DFT results

Compound & Space group & System & expt. & Method & Calculated direct gap Eg,dir [eV] \\
\hline
Nb2O5 & P21/m & - & Nb2O5 (orthorhombic, Pbam): band gap = 3.5 eV & optB88-vdW & 2.749 \\
LaCuOSe & P4/nmm & - & band gap = 2.82 eV & PBEsol & 1.370 \\
Bi2Te3 & R-3m & - & smallest direct gap = 0.18 eV & LDA & 0.171 \\
SrCaTi2O6 & I-42m & (1 0 0) facet, 5.5 Å slab & - & r2SCAN & 3.655 \\
Mg2SiSe6S & R3 & - & - & r2SCAN+D3(BJ) & 1.109 \\
AlBN2 & Pmc21 & (010) surface, 10.0 Å film & - & HSE06 & 3.204 \\
α-GeSe & - & 2D sheet, layer count 1 & GeSe (Pnma): smallest direct gap = 1.52 eV (nanostructure, 4 layers, diffuse reflectance) & HSE06@PBE & 1.519 \\
Ge4SSe3 & Pmc21 & 2D sheet, 2L & - & LDA & 0.855 \\